MACE-MPA-0+D3(BJ) (machine-learned potential) run on cubic silver(I) oxide, -1.6% biaxial strain in the (110) plane finished: volume = 18.0 Å³/atom [observed: unstrained Ag2O (Pn-3m): volume = 17.98 Å³/atom (diffraction)]
DFT-PBEsol run on orthorhombic Sn₂CSi₅ [Cmm2] finished: volume = 20.2 Å³/atom
DFT (LDA) run on monoclinic MgZnSi₂O₆ [Cm] finished: volume = 9.8 Å³/atom
DFT (LDA) run on PdPt3 [Pm-3m] finished: volume = 14.6 Å³/atom
rev-vdW-DF2 run on TaWS3Se [P3m1] finished: volume = 19.3 Å³/atom
WC run on Ru2GeSi [P21], -2.25% uniaxial strain along [010] finished: volume = 13.5 Å³/atom
r²SCAN+D4 run on Ga4P3As [Amm2] finished: volume = 20.6 Å³/atom
DFT-r2SCAN run on trigonal MoVC [P3m1] finished: volume = 11.6 Å³/atom
DFT-PBE run on Sb2AlP3 [P-3m1] finished: volume = 20.3 Å³/atom
MACE-MPA-0 (machine-learned potential) run on Ge3C [P-4m2], -2.4% biaxial strain in the (110) plane finished: volume = 16.6 Å³/atom
DFT-PBE run on trigonal Pb₃C₂Ge [P3m1] finished: volume = 23.6 Å³/atom
DFT-PBEsol run on tetragonal LiBiHf₂O₆ [I4̄2m], at 16 GPa finished: volume = 11.7 Å³/atom
r²SCAN+rVV10 run on rhombohedral Ge₃Bi₂Te₆ [R3m] finished: volume = 30.6 Å³/atom [observed: volume = 28.37 Å³/atom (diffraction)]
DFT-r2SCAN run on α-PbO2-type tin dioxide [Pbcn] finished: volume = 11.9 Å³/atom [observed: SnO2 (P42/mnm): volume = 11.97 Å³/atom (diffraction)]
revPBE run on rhombohedral PbSnSeTe [R3m] finished: volume = 32.6 Å³/atom
DFT-PBEsol run on trigonal Cd₅HgS₆ [P3m1] finished: volume = 24.8 Å³/atom
PW91 run on Rb4PCl [P-6m2], at 2 GPa finished: volume = 33.0 Å³/atom
MACE-MPA-0 (machine-learned potential) run on hexagonal FeNiGe, +2.4% biaxial strain in the (11-20) plane finished: volume = 12.6 Å³/atom
MEAM (force field) run on orthorhombic Mn₂FeCo [Pmmm], +1% biaxial strain in the (001) plane (remark: doubtful: it relaxed to a cell whose proportions differ from the given one's by over 8%) finished: volume = 11.9 Å³/atom
PET-OMAD-S (machine-learned potential) run on Pt2CuAl [P4/mmm], +1.5% uniaxial strain along [110] finished: volume = 13.7 Å³/atom
PBE+U run on trigonal SrAgNiF₆ [P3̄1c] finished: volume = 15.6 Å³/atom
MEAM (force field) run on MnFe3 [C2/m] finished: volume = 11.9 Å³/atom
DFT-PBEsol run on HfSn3S8 [R-3m] finished: volume = 23.0 Å³/atom
DFT-PBEsol run on cubic ZnSO₄ (zinc sulphate) [F4̄3m] finished: volume = 19.7 Å³/atom [observed: ZnSO4 (Pnma): volume = 11.55 Å³/atom (diffraction)]
DFT-PBE run on orthorhombic AlIn₃Sb₂Bi₂ [Fmm2] finished: volume = 29.7 Å³/atom
DFT-r2SCAN run on rutile zinc fluoride finished: volume = 11.6 Å³/atom [observed: volume = 11.56 Å³/atom (293 K, diffraction)]
DFT (LDA) run on SiGe [R3m] finished: volume = 20.6 Å³/atom
GFN1-xTB (tight binding) run on AlGa3O6 [Cm], -0.75% biaxial strain in the (001) plane finished: volume = 10.9 Å³/atom
GFN1-xTB (tight binding) run on orthorhombic InGaAlP₃ [Imm2] finished: volume = 23.1 Å³/atom
MACE-MPA-0 (machine-learned potential) run on Ba2NbTaO6 [P4/mmm] finished: volume = 14.2 Å³/atom
CHGNet 0.3.0 (machine-learned potential) run on AgNa4Cl5 [Immm], -4.5% biaxial strain in the (001) plane finished: volume = 22.0 Å³/atom
DFT-PBE run on orthorhombic MgCd₂GeO₄ [Amm2] finished: volume = 14.4 Å³/atom